At the WC level, Al2CS in R3m (-3.6% biaxial strain in the (0001) plane) shows a calculated min. direct gap of 1.581 eV.
At the HSE06@PBE level, hexagonal MoSeTe in P-6m2, #187 shows a calculated min. direct gap of 1.160 eV.
According to PBE+D3(BJ), BiNbC2 in R3m has a calculated min. direct gap of 0.977 eV.
According to HSEsol, Zr2Sn2S5Se3 in Pm has a calculated min. direct gap of 1.166 eV.
At the rev-vdW-DF2 level, hexagonal In2PI in P-6m2, #187 (external pressure of 2 GPa) shows a calculated min. direct gap of 0.278 eV.
According to HSE06@PBE, rock-salt CaO in Fm-3m (at 9 GPa) has a calculated min. direct gap of 5.987 eV. Measurements on CaO (NaCl structure, Fm-3m) at ambient pressure find a smallest direct gap of 6.88 eV (2 K, at X).
According to GGA-PBE, WMoO6 in P4mm has a calculated min. direct gap of 0.157 eV.
At the HSEsol level, HfZrO4 in C2/m (on the lattice of HfTiO4) shows a calculated min. direct gap of 6.122 eV.
According to GGA-PBE, a sheet of AgP2BiSe6 has a calculated min. direct gap of 1.550 eV.
According to GGA-PBE, Na2HgI4 in I-4 (+1% biaxial strain in the (001) plane) has a calculated min. direct gap of 2.337 eV.
At the HSE06@PBE level, wurtzite CdS in P63mc, #186 (under biaxial strain of -1% in the (0001) plane) shows a calculated min. direct gap of 2.097 eV. When unstrained CdS (P63mc) is measured, the band gap is 2.42 eV (bulk).
At the rev-vdW-DF2 level, trigonal LaYO3 in P-3m1, #164 shows a calculated min. direct gap of 3.674 eV.
According to GGA-PBEsol, orthorhombic perovskite BaTiO3 has a calculated min. direct gap of 2.284 eV. Measurements on BaTiO3 (P4mm) find a smallest direct gap of 3.05 eV (298 K, optical absorption).
At the WC level, monoclinic ordered In0.75Al0.25N in C2/m, #12 ([010] axis strained uniaxially by +2%) shows a calculated min. direct gap of 0.572 eV.
At the HSE level, a two-dimensional (2D) nanosheet of W3S4Se2 shows a calculated min. direct gap of 2.209 eV.
At the HSE06@PBE level, wurtzite SiC (under biaxial strain of +2% in the (0001) plane) shows a calculated min. direct gap of 4.779 eV. As measured, unstrained SiC (cubic, F-43m) has a smallest direct gap of 6.0 eV (300 K).
According to GGA-PBE, orthorhombic ScSn2TaO6 in Pmm2, #25 has a calculated min. direct gap of 2.146 eV.
According to HSE, Sc4YInN6 in Pm has a calculated min. direct gap of 1.560 eV.
According to LDA, hexagonal La2O2S ([0001] axis strained uniaxially by -1.2%) has a calculated min. direct gap of 3.396 eV.
At the HSE level, orthorhombic K2LiSb in Cmcm, #63 shows a calculated min. direct gap of 1.565 eV.
At the vdW-DF-cx level, tetragonal ZrO2 (+2% biaxial strain in (001), no Poisson relaxation) shows a calculated min. direct gap of 3.682 eV. As measured, ZrO2 (tetragonal, P42/nmc) has a smallest direct gap of 5.87 eV (film, nanostructure, 5 nm layers in Al2O3 nanolaminate, Al2O3 absorption subtracted, optical transmission and reflection).
At the GW (G₀W₀@PBE) level, zinc-blende CdTe in F-43m, #216 (under biaxial strain of +2% in the (111) plane) shows a calculated min. direct gap of 0.939 eV. Measurements on unstrained CdTe (F-43m) find a band gap of 1.44 eV (298 K).
At the HSE level, β-quartz SiO2 (+3% biaxial strain in (11-20), no Poisson relaxation) shows a calculated min. direct gap of 7.424 eV. Experiment gives unstrained SiO2 (P42/mnm) an optical gap of 8.75 eV (single crystal, 290 K, optical absorption threshold).
According to GGA-PBEsol, CsKS in F-43m has a calculated min. direct gap of 2.577 eV.
According to r2SCANh, anatase (TiO2) has a calculated min. direct gap of 3.687 eV. In experiments on it, the smallest direct gap is 3.5 eV (anatase).
At the PBE0@PBE level, hexagonal MoSSe in P63mc, #186 shows a calculated min. direct gap of 2.783 eV.
According to GLLB-SC, rhombohedral AgCuCl2 in R3m, #160 (external pressure of 1.5 GPa) has a calculated min. direct gap of 2.160 eV.
According to HSE06@PBE, trigonal CdGeSb2Se5 in P3m1, #156 (under biaxial strain of +1% in the (0001) plane) (remark: doubtful: the step to a band edge, which was taken from another method's bands, may not hold here) has a calculated min. direct gap of 0.470 eV.
At the WC level, orthorhombic K2Au2I3Br3 in Fmm2, #42 (constrained to the K2Au2I3Cl3 lattice) shows a calculated min. direct gap of 0.370 eV.
At the GGA-PBEsol level, tetragonal SrCaTi2O6 in I-42m, #121 (-3.6% biaxial strain in (001), no Poisson relaxation) shows a calculated min. direct gap of 2.461 eV.
At the GGA-PBE level, orthorhombic ScCdInO4 in Imma, #74 ([100] axis strained uniaxially by -1.5%) shows a calculated min. direct gap of 1.915 eV.
At the HSE level, a two-dimensional (2D) nanosheet of Li3InGa2S6 shows a calculated min. direct gap of 3.567 eV.